aluminium tantalate (I4_1md) by rSCAN (remark: doubtful: it includes the strain energy of another functional's geometry) → formation energy -3.17 eV per atom
ordered Sn0.5Ge0.5O2 (F-43m) by r2SCAN meta-GGA → formation energy -1.49 eV per atom
rock-salt lanthanum monosulfide (Fm-3m) by DFT (PBE) → formation energy -2.16 eV per atom; vs measured: formation enthalpy -456 kJ/mol (298 K)
mercury indium oxide (HgInO2) (P4mm) by SevenNet-0 (machine-learned potential) (remark: doubtful: it includes the strain energy of another functional's geometry) → formation energy -0.70 eV per atom
cubic antiperovskite Sr3SnO by DFT (PBE) → formation energy -1.51 eV per atom
MgGePAs (R3m) by vdW-DF-cx (remark: doubtful: it includes the strain energy of another functional's geometry) → formation energy -0.08 eV per atom
L12 NbRh3 by DFT (PBEsol) → formation energy -0.55 eV per atom
Ruddlesden-Popper Ba3Zr2S7 (I4/mmm) by DFT (PBE) → formation energy -1.91 eV per atom
FePt (Pm-3m) by revTPSS (remark: not the ground state) → formation energy -0.05 eV per atom; vs measured: FePt (P4/mmm): formation enthalpy -46 kJ/mol (high-temperature direct synthesis calorimetry)
AlB5N6 (P3m1) by r2SCAN+D3(BJ) → formation energy -0.94 eV per atom
aluminum gallium nitride (AlGa2N3) (Cm) by r2SCAN meta-GGA (remark: doubtful: it includes the strain energy of another functional's geometry) → formation energy -0.93 eV per atom
LiInSn2O6 (Pmm2) by r2SCAN meta-GGA (remark: doubtful: it includes the strain energy of another functional's geometry) → formation energy -1.71 eV per atom
indium gallium aluminum phosphide (In4GaAlP6) (Cm) by r2SCAN meta-GGA (remark: doubtful: it includes the strain energy of another functional's geometry) → formation energy -0.45 eV per atom
Mn2AlP (P21) by DFT (PBE) → formation energy -0.42 eV per atom
Sc4N3F3 (C2) by DFT (PBEsol) → formation energy -2.55 eV per atom
Sr2HfZrO6 (I4/m) by BLYP (remark: doubtful: it includes the strain energy of another functional's geometry) → formation energy -3.53 eV per atom